Calculated properties

| Formula | Space group | Case | experiment | Method | Remark | Result |
|---|---|---|---|---|---|---|
| K2Hg3Ge2S8 | C2 | -3% uniaxial strain along [100] | unstrained K2Hg3Ge2S8 (C2): volume = 25.76 Å³/atom (293 K, diffraction) | PBEsol | - | volume 25.7 Å³/atom |
| ordered W$_{0.5}$Mo$_{0.5}$Se$_{2}$ | P$\bar{6}$m2 | -3.6% biaxial strain in the (0001) plane, other dimensions held | - | rev-vdW-DF2 | - | E$_{strained}$ − E$_{unstrained}$ 41.03 meV atom⁻¹; average in-plane stress (tensile positive) -9.466 GPa |
| WTiN2 | P3m1 | on the lattice of WMoN2 | - | PBE | - | electronic density of states at the Fermi level N(E$_{F}$) 0.529 states/eV per atom |
| Mg1 Pb2 Se2 Te1 | P$\bar{3}$m1 | +1.6% uniaxial strain along [0001] | - | PBEsol | - | lowest optical phonon frequency at Γ (imaginary shown as negative) 50.57 cm-1 |
| indium gallium antimonide (InGa$_{6}$Sb$_{7}$) | R3m | +2% uniaxial strain along [11-20], other dimensions held | - | r²SCAN | - | E$_{strained}$ − E$_{unstrained}$ 3.323 meV atom⁻¹; uniaxial stress (tension positive) 1.826 GPa |
| ordered BaZr$_{0.5}$Ti$_{0.5}$O$_{3}$ | P4mm | +2% uniaxial strain along [100], other dimensions held | - | LDA | - | E$_{strained}$ − E$_{unstrained}$ 5.206 meV atom⁻¹; uniaxial stress (tension positive) 6.155 GPa |
| L10 NiFe | - | -4.5% biaxial strain in the (001) plane | - | PBEsol | without LO-TO splitting | ω$_{max}$(Γ) 309 cm-1 |
| Ag4CuAl5 | P-6m2 | -2.25% uniaxial strain along [0001] | - | revPBE | - | average DOS within approximately ±0.2 eV of the Fermi level 0.284 states/eV per atom; uniaxial stress (tension positive) -3.830 GPa |
| ordered Mg$_{0.375}$Cd$_{0.125}$Zn$_{0.5}$O | Pm | - | - | SevenNet-0+D3(BJ) (machine-learned potential) | - | lowest optical phonon frequency at Γ (imaginary shown as negative) 63.94 cm-1 |
| CuAl3 | P4/mmm | - | - | EAM (force field) | - | B$_{0}$ 150 GPa |
| CdZn3STe3 | Pm | -1% biaxial strain in the (001) plane | - | Stillinger-Weber (force field) | - | volume 27.1 Å³/atom |
| molybdenum rhenium telluride (MoReTe$_{4}$) | Cm | - | - | optB88-vdW | - | ΔE$_{f}$ 0.05 eV atom⁻¹ |